{"compound": "Ba2LaNbO6", "space_group": "#148", "system": "point defect Ti_{Nb}, substituted fraction x = 1/4", "method": "HSE06", "remark": "doubtful: it includes the strain energy of another functional's geometry", "substitution energy [eV]": 2.57}
{"compound": "double perovskite Ca2FeO6Sb", "method": "HSE06", "remark": "not the ground state", "theoretical maximum bandgap in the neighbourhood of the Fermi energy [eV]": 3.256, "theoretical highest occupied to lowest unoccupied eigenvalue gap [eV]": 3.256, "max. atomic spin moment ms [μB]": 4.194}
{"compound": "CoMnP6", "space_group": "#12", "system": "neutral point defect V_{P} (site 2 of 4), calculated in a cell of 32 atoms", "method": "r²SCAN", "average outward movement of the atoms coordinating the defect site [angstrom]": 0.099, "displacement d_max of the most displaced host atom [angstrom]": 0.549}
{"compound": "SnO2 (stannic oxide)", "space_group": "#62", "method": "PBEsol", "theoretical minimum direct band gap [eV]": 1.498, "experiment": "SnO2 (P42/mnm): band gap 3.6 eV (300 K, optical)"}